Simulation summary

CrO3Y (R-3c), -1.5% biaxial strain in the (0001) plane by r²SCAN => largest local spin magnetic moment μ_spin 2.745 Bohr magnetons; vs experiment: unstrained CrO3Y (orthorhombic perovskite, Pnma): ordered moment 3 μB (for Cr, neutron diffraction)
CoSe (P63/mmc) by PW91 (remark: doubtful) => largest local spin magnetic moment μ_spin 0.183 Bohr magnetons
Ge2MnNi3O8 (Pmc21) by PBE+U => largest local spin magnetic moment μ_spin 4.620 Bohr magnetons
Al2GdNiZn2 (Cmcm) by PBE+U => largest local spin magnetic moment μ_spin 6.920 Bohr magnetons
double perovskite NiO6RuY2 by r²SCAN => largest local spin magnetic moment μ_spin 1.580 Bohr magnetons
CoF4Li (P21/c), +2% uniaxial strain along [100] by GGA-PBEsol (remark: not the ground state) => largest local spin magnetic moment μ_spin 3.102 Bohr magnetons; vs experiment: unstrained CoF4Li (P21/c): ordered moment 3.62 μB (for Co, 2 K, neutron powder diffraction)
Cu3Mn4O12Sr (Im-3) by PBE+U => largest local spin magnetic moment μ_spin 3.750 Bohr magnetons
O2V (Pnma) by SCAN => largest local spin magnetic moment μ_spin 1.094 Bohr magnetons
ordered TaZr0.5Ti0.5O4 (Pmm2) by GGA-PBEsol => largest local spin magnetic moment μ_spin 0.631 Bohr magnetons
O4TaV (Cmmm) by HSE => largest local spin magnetic moment μ_spin 1.833 Bohr magnetons
BaFe2HfO6 (R3) by GGA-PBE => largest local spin magnetic moment μ_spin 3.725 Bohr magnetons
WV2MoO10 (P-4), +2% uniaxial strain along [100], other dimensions held by HSE => largest local spin magnetic moment μ_spin 1.020 Bohr magnetons
F5FePtRb (Imma) by r²SCAN => largest local spin magnetic moment μ_spin 3.710 Bohr magnetons
H3KV (Pm-3m) by HSE => largest local spin magnetic moment μ_spin 2.677 Bohr magnetons
EuSrO2 (P4/mmm) by PBE+U => largest local spin magnetic moment μ_spin 6.722 Bohr magnetons
Mn2Te3Zn (P-3m1) by HSEsol => largest local spin magnetic moment μ_spin 4.429 Bohr magnetons
Sr2Ca2V3O10 (I4/mmm) by PBE+U => largest local spin magnetic moment μ_spin 0.980 Bohr magnetons
Ca2CrO6Sb (P21/m) by r²SCAN => largest local spin magnetic moment μ_spin 2.830 Bohr magnetons; vs experiment: Ca2CrO6Sb (P21/c): ordered moment 2.564 μB (for Cr, 2 K, neutron powder diffraction)
Sr2NiGe2O7 (P21212) by r²SCAN => largest local spin magnetic moment μ_spin 1.690 Bohr magnetons
Bi2CaMn (I-4m2), +4.5% uniaxial strain along [100], other dimensions held by GGA-PBEsol => largest local spin magnetic moment μ_spin 3.689 Bohr magnetons, elastic strain energy 12.97 meV/atom, uniaxial stress (tension positive) 3.571 GPa; vs experiment: Bi2CaMn (P4/nmm): ordered moment 3.73 μB (for Mn, at 10 K, by neutron diffraction, on a powder)
Li3IrMn2O6 (C2/m) by r²SCAN => largest local spin magnetic moment μ_spin 3.900 Bohr magnetons
NiCl2 (R-3m), on the lattice of NiBr2 by LDA+U => largest local spin magnetic moment μ_spin 1.649 Bohr magnetons; vs experiment: unstrained NiCl2 (CdCl2 type, R-3m): ordered moment 2.11 μB (for Ni)
EuSn3Sr (Pnna) by PBE+U => largest local spin magnetic moment μ_spin 6.750 Bohr magnetons
Br2Mn (C2/m), +3% shear strain between [010] and [001] by LDA => largest local spin magnetic moment μ_spin 4.691 Bohr magnetons, elastic strain energy 0.538 meV/atom, tangential stress 0.233 GPa; vs experiment: unstrained Br2Mn (CdI2 type, P-3m1): ordered moment 5 μB (for Mn)